Simulation summary

Q: What does DFT-PBE give for Ga₂LiRu(110) (Fm3̄m, #225) (10.7 Å thick)?
A: The calculated band gap Eg is 0.00 eV.

Experiment gives GaP (wurtzite, P63mc) a band gap of 2.13 eV (nanostructure, 4 K).
Task: estimate the GLLB-SC result for wurtzite gallium(III) phosphide.
Answer: calculated band gap Eg 2.14 eV

Task: estimate the r2SCAN+D3(BJ) result for a 2D sheet of thorium tritelluride (P2₁/m, #11) (layer count 2).
Answer: calculated band gap Eg 0.85 eV

Q: What does DFT-PBE give for AlGa₂P₃(100) (Cmc2₁, #36) (17.5 Å thick)?
A: The calculated band gap Eg is 1.59 eV.